First-principles data

GaSe, two-dimensional (2D) nanosheet by revPBE+D3(BJ) -> energy of formation -0.46 eV per atom
GaCBr, two-dimensional (2D) nanosheet, bilayer, parallel stacking, Br over Ga by PBE+D3(BJ) -> binding energy of the two layers 0.292 J/m²
HfCrCN (space group P3m1) by PW91 (remark: not the ground state; doubtful: it includes the strain energy of another functional's geometry) -> energy of formation -0.44 eV per atom
tetragonal BaO2 (space group I4/mmm) by DFT-r2SCAN -> lattice constant a 3.810 Å, lattice constant c 6.858 Å, density 5.648 g/cm³, mean distance to the nearest neighbour 1.883 Å, mean distance from Ba to its 10 nearest neighbours 2.773 Å [expt.: a = 3.78 Å (diffraction), density 5.43 g/cm³ (tetragonal)]